Simulation summary

Formula	Symmetry	Functional	Result	measured
BiAlTeO6	P-31c	DD-RSH-CAM with spin-orbit coupling	computed bandgap difference (lowest direct − fundamental, DD-RSH-CAM) 0.21 eV	-
BeSi3P2	I-4m2	HSE06	computed VBM–CBM gap 1.23 eV	-
Li2CuSiP	Amm2	r²SCAN	magnetization M 0.00 μB per atom	-
zirconium(III) chloride (ZrCl3)	C2/m	r²SCAN+rVV10	mean atomic volume 25.5 Å³ per atom	-
KPt2Cu2Sb2	R-3m	r²SCAN	Fermi velocity vF 7.00 10⁵ m/s	-
chalcopyrite-type zinc silicon diphosphide	-	a calculation of effective masses (r²SCAN on HSE06's structure, without spin-orbit coupling)	smallest principal effective mass of holes 0.41 m_e; mh* along the heaviest direction 0.50 m_e; splitting between the top two valence bands at the VBM 0.15 eV; smallest splitting between the lowest and next conduction bands near the conduction band minimum 0.42 eV; smallest separation ΔE_min to the next band for near-edge hole states 0.08 eV; average effective mass of the heavier carrier (r2SCAN) 0.47 m_e	hole mass 0.4 m_e (300 K, Hall effect)
BaSn2(BO3)2	P-3	r²SCAN	computed VBM–CBM gap 3.27 eV	-
zinc-blende ZnSe	F-43m	r²SCAN	mean atomic volume 22.7 Å³ per atom	volume 22.55 Å³/atom (diffraction)